First-principles data

- intermetallic CaTiNbIr2 (space group I-4m2, #119): DFT-r2SCAN (remark: metallic, and in good metals electrons carry most of the heat) κ_el at 300 K from the Wiedemann–Franz relation 29 W/(m·K), bulk/shear modulus ratio 3.15, longitudinal acoustic velocity 4.76 km s⁻¹, v_t 2.25 km s⁻¹, average sound speed v_avg 2.53 km s⁻¹, Debye temperature (Θ_D) 277 K, theoretical minimum κ_L 0.70 W/(m·K)
- MnIr5 (space group Cmmm): DFT-r2SCAN (remark: metallic, and in good metals electrons carry most of the heat) electronic contribution to the thermal conductivity (WF law, PBEsol, 300 K) 67 W/(m·K), bulk/shear modulus ratio 1.58, longitudinal acoustic velocity 5.31 km s⁻¹, v_t 3.11 km s⁻¹, average sound speed v_avg 3.45 km s⁻¹, Debye temperature (Θ_D) 426 K, theoretical minimum κ_L 1.1 W/(m·K)
- metallic silver: DFT-r2SCAN (remark: metallic, and in good metals electrons carry most of the heat) κ_el at 300 K from the Wiedemann–Franz relation 410 W/(m·K), bulk/shear modulus ratio 3.49, longitudinal acoustic velocity 3.72 km s⁻¹, v_t 1.69 km s⁻¹, average sound speed v_avg 1.91 km s⁻¹, Debye temperature (Θ_D) 220 K, theoretical minimum κ_L 0.59 W/(m·K); vs expt.: longitudinal speed of sound 3.65 km/s (isotropic), transverse speed of sound 1610 m/s (298 K), mean speed of sound 1.817 km/s (Debye average of CRC Handbook measured speeds), Debye temperature 225 K (compiled low-temperature limit)
- copper nickel telluride CuNiTe (space group F-43m, #216): DFT-r2SCAN (remark: metallic, and in good metals electrons carry most of the heat) κ_el at 300 K from the Wiedemann–Franz relation 42 W/(m·K), bulk/shear modulus ratio 5.10, longitudinal acoustic velocity 4.14 km s⁻¹, v_t 1.63 km s⁻¹, average sound speed v_avg 1.85 km s⁻¹, Debye temperature (Θ_D) 216 K, theoretical minimum κ_L 0.64 W/(m·K)
- V2C (space group P-3m1): DFT-r2SCAN (remark: metallic, and in good metals electrons carry most of the heat) κ_el at 300 K from the Wiedemann–Franz relation 30 W/(m·K), bulk/shear modulus ratio 2.33, longitudinal acoustic velocity 7.97 km s⁻¹, v_t 4.16 km s⁻¹, average sound speed v_avg 4.66 km s⁻¹, Debye temperature (Θ_D) 628 K, theoretical minimum κ_L 1.9 W/(m·K); vs expt.: VC0.5 (alloy, orthorhombic, Pbcn): Debye temperature 490 K (calorimetric)
- YPdSn (space group P-62m): DFT-r2SCAN (remark: metallic, and in good metals electrons carry most of the heat) κ_el at 300 K from the Wiedemann–Franz relation 25 W/(m·K), bulk/shear modulus ratio 2.10, longitudinal acoustic velocity 4.58 km s⁻¹, v_t 2.47 km s⁻¹, average sound speed v_avg 2.76 km s⁻¹, Debye temperature (Θ_D) 294 K, theoretical minimum κ_L 0.68 W/(m·K)
- intermetallic ZrPtAl (space group P-62c, #190): DFT-r2SCAN (remark: metallic, and in good metals electrons carry most of the heat) κ_el at 300 K from the Wiedemann–Franz relation 3.5 W/(m·K), bulk/shear modulus ratio 3.05, longitudinal acoustic velocity 4.94 km s⁻¹, v_t 2.36 km s⁻¹, average sound speed v_avg 2.65 km s⁻¹, Debye temperature (Θ_D) 303 K, theoretical minimum κ_L 0.79 W/(m·K)
- intermetallic Sc3Mg3Pt2 (space group P-62m, #189): DFT-r2SCAN (remark: metallic, and in good metals electrons carry most of the heat) κ_el at 300 K from the Wiedemann–Franz relation 20 W/(m·K), bulk/shear modulus ratio 3.17, longitudinal acoustic velocity 4.43 km s⁻¹, v_t 2.09 km s⁻¹, average sound speed v_avg 2.35 km s⁻¹, Debye temperature (Θ_D) 256 K, theoretical minimum κ_L 0.64 W/(m·K)
- Y4SiSeS2 (space group P2/m, #10): DFT-r2SCAN (remark: metallic, and in good metals electrons carry most of the heat) κ_el at 300 K from the Wiedemann–Franz relation 33 W/(m·K), bulk/shear modulus ratio 1.53, longitudinal acoustic velocity 5.71 km s⁻¹, v_t 3.37 km s⁻¹, average sound speed v_avg 3.74 km s⁻¹, Debye temperature (Θ_D) 392 K, theoretical minimum κ_L 0.86 W/(m·K)
- scandium zirconium tin carbide ScZr3Sn2C2 (space group P3m1, #156): DFT-r2SCAN (remark: metallic, and in good metals electrons carry most of the heat) κ_el at 300 K from the Wiedemann–Franz relation 32 W/(m·K), bulk/shear modulus ratio 1.51, longitudinal acoustic velocity 5.99 km s⁻¹, v_t 3.55 km s⁻¹, average sound speed v_avg 3.93 km s⁻¹, Debye temperature (Θ_D) 446 K, theoretical minimum κ_L 1.1 W/(m·K)
- intermetallic TaCuGa2 (space group P4/mmm, #123): DFT-r2SCAN (remark: metallic, and in good metals electrons carry most of the heat) κ_el at 300 K from the Wiedemann–Franz relation 89 W/(m·K), bulk/shear modulus ratio 1.87, longitudinal acoustic velocity 5.00 km s⁻¹, v_t 2.79 km s⁻¹, average sound speed v_avg 3.11 km s⁻¹, Debye temperature (Θ_D) 379 K, theoretical minimum κ_L 0.99 W/(m·K)
- tetragonal V2O(PO4): r2SCAN+U (remark: metallic, and in good metals electrons carry most of the heat) electronic contribution to the thermal conductivity (WF law, PBEsol, 300 K) 2.4 W/(m·K), bulk/shear modulus ratio 1.86, longitudinal acoustic velocity 8.75 km s⁻¹, v_t 4.89 km s⁻¹, average sound speed v_avg 5.45 km s⁻¹, Debye temperature (Θ_D) 723 K, theoretical minimum κ_L 2.0 W/(m·K)
- barium nickel germanide BaNiGe (space group Pnma, #62): DFT-r2SCAN (remark: metallic, and in good metals electrons carry most of the heat) κ_el at 300 K from the Wiedemann–Franz relation 5.7 W/(m·K), bulk/shear modulus ratio 2.11, longitudinal acoustic velocity 3.58 km s⁻¹, v_t 1.93 km s⁻¹, average sound speed v_avg 2.15 km s⁻¹, Debye temperature (Θ_D) 219 K, theoretical minimum κ_L 0.48 W/(m·K)
- hafnium aluminum tin carbide Hf4AlSnC2 (space group P-6m2, #187): DFT-r2SCAN (remark: metallic, and in good metals electrons carry most of the heat) κ_el at 300 K from the Wiedemann–Franz relation 42 W/(m·K), bulk/shear modulus ratio 1.37, longitudinal acoustic velocity 5.17 km s⁻¹, v_t 3.14 km s⁻¹, average sound speed v_avg 3.47 km s⁻¹, Debye temperature (Θ_D) 403 K, theoretical minimum κ_L 0.97 W/(m·K)
- intermetallic Sc4Pd3Cu (space group P4/mmm, #123): DFT-r2SCAN (remark: metallic, and in good metals electrons carry most of the heat) κ_el at 300 K from the Wiedemann–Franz relation 47 W/(m·K), bulk/shear modulus ratio 2.62, longitudinal acoustic velocity 5.11 km s⁻¹, v_t 2.57 km s⁻¹, average sound speed v_avg 2.89 km s⁻¹, Debye temperature (Θ_D) 330 K, theoretical minimum κ_L 0.84 W/(m·K)
- intermetallic VMoRhIr (space group Pmmm, #47): DFT-r2SCAN (remark: metallic, and in good metals electrons carry most of the heat) κ_el at 300 K from the Wiedemann–Franz relation 51 W/(m·K), bulk/shear modulus ratio 2.08, longitudinal acoustic velocity 6.07 km s⁻¹, v_t 3.29 km s⁻¹, average sound speed v_avg 3.67 km s⁻¹, Debye temperature (Θ_D) 452 K, theoretical minimum κ_L 1.2 W/(m·K)